Simulation summary

crystal	space group	theory	ΔCT (occupied bands → 4f states) [eV]	mean lanthanide oxidation state in the Hubbard-I limit
EuBi(BO3)2	R-3	the Hubbard-I limit (on PBEsol, with multiplets scaled to measurement)	2.5	3
EuTaO4	P2/c	the Hubbard-I limit (on PBEsol, with multiplets scaled to measurement)	3.49	3
EuHO	#129	the Hubbard-I limit (on PBEsol, with multiplets scaled to measurement)	3.0	3
EuHfO6P	#42	the Hubbard-I limit (on PBEsol, with multiplets scaled to measurement)	3.1	3
AlB2EuO6	#148	the Hubbard-I limit (on PBEsol, with multiplets scaled to measurement)	2.9	3
EuLaO2Se	#107	the Hubbard-I limit (on PBEsol, with multiplets scaled to measurement)	2.2	3
tetragonal EuO4V	#141	the Hubbard-I limit (on PBEsol, with multiplets scaled to measurement)	3.6	3
EuK2NbO4S	#129	the Hubbard-I limit (on PBEsol, with multiplets scaled to measurement)	3.0	3
As2ClO4Yb	#14	the Hubbard-I limit (on PBEsol, with multiplets scaled to measurement)	3.1	3
EuNa5O4	#111	the Hubbard-I limit (on PBEsol, with multiplets scaled to measurement)	2.8	3
BaEu2PtO5	P4/mbm	the Hubbard-I limit (on PBEsol, with multiplets scaled to measurement)	2.1	3
EuBiThO5	P4/nmm	the Hubbard-I limit (on PBEsol, with multiplets scaled to measurement)	3.4	3
Cl2Eu2HfO4	#139	the Hubbard-I limit (on PBEsol, with multiplets scaled to measurement)	3.0	3
EuMo2NaO8	#12	the Hubbard-I limit (on PBEsol, with multiplets scaled to measurement)	3.5	3
scheelite AsO4Yb	-	the Hubbard-I limit (on PBEsol, with multiplets scaled to measurement)	4.0	3